Calculations on the (110) facet of zinc-blende cadmium telluride (thickness t = 7.0 Å) with HSE06 yield an ionisation energy of 5.78 eV. Measurements on it find an ionisation energy of 5.8 eV ((110) face).
Calculations on the (11-20) surface of Al3PAs2 (P3m1) (4.0 Å film) with PBE+D3(BJ) yield an electron affinity of 3.71 eV.
Calculations on the (0001) facet of β-germanium(IV) nitride (thickness t = 6.2 Å) with MACE-MPA-0+D3(BJ) (machine-learned potential) yield a surface formation energy of 1.98 J/m^2.
Calculations on Lu₂MnS₄ thiospinel with PBEsol (remark: doubtful) yield a calculated largest gap near EF of 0.789 eV and a calculated HOMO-LUMO energy gap ΔEHL of 0.789 eV.
Calculations on nickel monoboride (NiB) (Cmcm) with PBEsol yield a density of states N(E) averaged over approximately EF ± 0.2 eV of 0.284 states/eV per atom and an avg. Fermi velocity vF of 4.798 10⁵ m/s.
With PBE+rVV10L, we obtain for the (001) facet of Hf₂ZrCN₂ (I4/mmm) (thickness t = 6.9 Å) a density of states N(E) averaged over approximately EF ± 0.2 eV of 0.257 states/eV per atom.
With r2SCAN+D4, we obtain for a two-dimensional crystal of bismuth telluride iodide (BiTeI) (P6₃mc) (2-layer) an energy of cleavage of 0.21 J/m^2.
Calculations on B substituting for C (site 4 of 4) in Si3C2 (R3m) (6.25% B) with PBEsol (remark: doubtful) yield a unit cell dimension c of 42.46 Å.
Calculations on a (001)-oriented film of lithium nitride hydride (Li₄NH) (ca. 10 Å thick, outermost lithium exchanged for copper) with BLYP yield an electron affinity of 3.41 eV.
With PBE, we obtain for the yttrium indium nitride YInN₂ (R3̄m) an E_f of -0.72 eV atom⁻¹.
Calculations on a neutral Al self-interstitial in scandium gallium aluminum oxide Sc₂GaAlO₆ (R3) (supercell of 40 atoms) with r2SCAN yield a calculated largest gap near EF of 2.863 eV and a calculated HOMO-LUMO energy gap ΔEHL of 0.000 eV.
Calculations on CoNi₂PdGe₂Si₂ (Pm) with LAK (remark: doubtful: it includes the strain energy of another functional's geometry) yield a mixing energy relative to CoNi₃Ge₂Si₂ and CoPd₃Ge₂Si₂ in the Pm structure of 18.41 meV per atom.
With HSE06@PBE, we obtain for neutral S on the Se site (next to 3 W) in W₃MoS₆Se₂ (Cm) (supercell of 36 atoms) a calculated largest gap near EF of 1.277 eV and a calculated HOMO-LUMO energy gap ΔEHL of 1.277 eV.
Calculations on a two-dimensional crystal of chromium sulfur bromide (CrSBr) (Pmmn) (2-layer) with rSCAN yield an ionisation energy of 6.44 eV.
With r2SCAN, we obtain for F substituting for O (site 5 of 6) in CaFe2Si4O12 (C2) (1 in 24) (remark: not the ground state) an a of 9.711 Å, a lattice parameter b of 8.834 Å, a unit cell dimension c of 5.295 Å, a mean distance between the dopant and the closest atom of 1.634 Å and a relative change in volume per atom of 1.057 %.
With LDA, we obtain for the (110) facet of Mn-Ni-Au compound Mn₂NiAu (P4/mmm) (thickness t = 6.3 Å) a total magnetic moment per atom of 2.07 μB/atom.
With PBEsol, we obtain for neutral Mg on the Sn site in Mg-Sn compound Mg₃Sn (Pm3̄m) (supercell of 32 atoms) (remark: doubtful) a density of states N(E) averaged over approximately EF ± 0.4 eV of 0.425 states/eV per atom.
With rigid-ion Morse (force field), we obtain for the (001) facet of rock-salt magnesia (thickness t = 8.3 Å) a surface formation energy of 1.11 J/m^2. Experiment gives it a surface energy of 1.2 J/m² ((001) face, extrapolated to 0 K).
With LDA, we obtain for the (0001) facet of hcp iron (thickness t = 3.8 Å) (remark: doubtful) a density of states N(E) averaged over approximately EF ± 0.2 eV of 1.855 states/eV per atom.
Calculations on the (001) surface of TiNbN2 (I41/amd) (10.7 Å film) with optB88-vdW yield an E_vac − EF of 3.43 eV.
With r2SCAN, we obtain for La2CuO4 (Cmce) a density of states N(E) averaged over approximately EF ± 0.4 eV of 0.136 states/eV per atom.
Calculations on a (110) film of CuAl (about 10 Å thick, with Sn for the outermost Al) with PBE yield an E_vac − EF of 3.95 eV.
Calculations on Ge4S2SeTe (Pm) with LDA yield a hole eff. mass (directional harmonic avg.) of 0.431 m_0.
With HSEsol, we obtain for the (001) facet of ordered Hf₀.₅Ti₀.₅O₂ (P2/c) (thickness t = 5.0 Å) an ionisation energy of 7.12 eV.